How well do first-principles methods describe ZnS2C2O6F6 (R-3)?

Lattice constant c. Calculations give 30.68 Å with r2SCAN+D3(BJ) and 31.02 Å with HSE06+D3. Measurements give 31.317 Å (synchrotron X-ray powder diffraction).

Lattice constant a. Calculations give 4.961 Å with HSE06+D3 and 4.875 Å with r2SCAN+D3(BJ). Measurements give 4.979 Å (synchrotron X-ray powder diffraction).